compound, symmetry, case, functional, volume per atom [Å³/atom], experiment
Zr3.75La1.25Si4, P41212, random alloy, r2SCAN, 20.5, -
Bi2Te1.467Se1.533, R-3m, random-alloy phase, r2SCAN+rVV10, 32.1, -
monoclinic indium chromium telluride InCrTe4, C2/m, -, r2SCAN+rVV10, 28.1, -
Sc1.5Ti1.5InN, Pm-3m, random-alloy phase, r2SCAN, 16.2, -
ilmenite-type magnesium metagermanate, -, -, r2SCAN, 9.7, volume = 9.67 Å³/atom (diffraction)
monoclinic Sb1 Sc5 Se5, C2/m, -, r2SCAN, 23.0, -
monoclinic B6 Ba3 F2 O11, P21, -, r2SCAN, 12.1, "volume = 12.03 Å³/atom (293 K, diffraction)"
Zr2.625Rh0.375N4, Pnma, random-alloy phase, r2SCAN, 12.1, -